KSnSb (P63mc); rev-vdW-DF2; mass density: 4.24 g/cm3; energy above the convex hull of competing phases: -46 meV per atom
ruthenium iridium sulfide (RuIr2S4) (C2/m, no. 12); DFT-r2SCAN (remark: the magnetic order is undecided); net magnetization: 0.0 μ_B/atom
chromium tungsten oxide (CrWO4) (C2/m, no. 12); DFT-r2SCAN; E_form: -2.3 eV/atom
NaLi2Sb (Fm-3m); DFT-r2SCAN; E_form: -0.7 eV/atom
barium cerium oxide (Ba2CeO4) (Imma, no. 74); DFT-r2SCAN; E_form: -3.2 eV/atom
CoLi2O4Si (Pna2_1, no. 33); r2SCAN+U; maximum atomic magnetic moment μ_max: 2.50 Bohr magnetons; magnetization: 0.00 T; magnetic energy difference ΔE = E_other − EFM (lowest-energy other order): -5 meV per magnetic atom
Na2Ba2Ir2O9 (P-3m1), transition: Néel; r2SCAN linear response, mean field; T_N^MFA (linear response): 401 K
orthorhombic PtSi (Pnma); DFT-r2SCAN; E_form: -0.7 eV/atom; vs experimental value: formation enthalpy = -120 kJ/mol (298.15 K)
intermetallic LuGaAl (P-6m2, no. 187); DFT-r2SCAN; E_form: -0.6 eV/atom
intermetallic Li4Pd (I4/m, no. 87); DFT-r2SCAN; mass density: 2.90 g/cm3; energy above the convex hull of competing phases: 8 meV per atom; cohesive energy of the solid: 2.29 eV/atom; DOS at the Fermi level: 0.28 per eV per atom
YIr3B2 (P6/mmm); DFT-PBE; mass density: 14.03 g/cm3; energy above the convex hull of competing phases: -31 meV per atom; cohesive energy of the solid: 7.13 eV/atom; DOS at the Fermi level: 0.30 per eV per atom
thallium silver mercury selenide (TlAgHgSe3) (Cm, no. 8); DFT-HSE06; theoretical band-gap energy: 0.0 eV
lanthanum chromium carbide (LaCrC2) (Amm2, no. 38); DFT-r2SCAN; maximum atomic magnetic moment μ_max: 2.03 Bohr magnetons; magnetization: 0.00 T; magnitude of the spin polarisation P at the Fermi energy: 0.0 %; magnetic energy difference ΔE = E_other − EFM (lowest-energy other order): -30.6 meV per magnetic atom
Rb2K2O(O2) (Cmmm); r2SCAN+rVV10; E_form: -1.1 eV/atom
uranium rhodium silicide (URh2Si2) (I4/mmm, no. 139); DFT-PBE; E_form: -0.8 eV/atom
LiTa3N4 (Pnnm); DFT-r2SCAN; average volume per atom: 10 Å^3/atom
rubidium bismuth fluoride (RbBiF6) (P4_2/mcm, no. 132); PBE0; net magnetization: 0.0 μ_B/atom
NbNi3 (Pmmn); DFT-r2SCAN; average volume per atom: 12 Å^3/atom; vs experimental value: volume = 12.32 Å³/atom (diffraction)
potassium iron oxide (K2FeO3) (Pbcn, no. 60); r2SCAN+U; E_form: -1.6 eV/atom
mercury cadmium oxide (Hg4CdO5) (C2, no. 5); r2SCAN+rVV10; net magnetization: 0.0 μ_B/atom
thallium platinum sulfide (Tl2PtS2) (Immm, no. 71); DFT-r2SCAN; E_form: -0.5 eV/atom
lithium nickel gallium oxide (LiNi3Ga2O8) (R-3m, no. 166), double counting: following, kelvin: 600; PBEsol+DMFT at 600 K; magnetic-ion contribution to the states at the poorer edge of the DMFT gap (0 if there is no gap or a wide band sets it): 0.0 %
SSe2Ti (P2_1/m, no. 11); r2SCAN+rVV10; net magnetization: 0.0 μ_B/atom
TlAlF4·H2O (P-1, no. 2); DFT-r2SCAN; mass density: 4.82 g/cm3; energy above the convex hull of competing phases: 29 meV per atom; cohesive energy of the solid: 4.35 eV/atom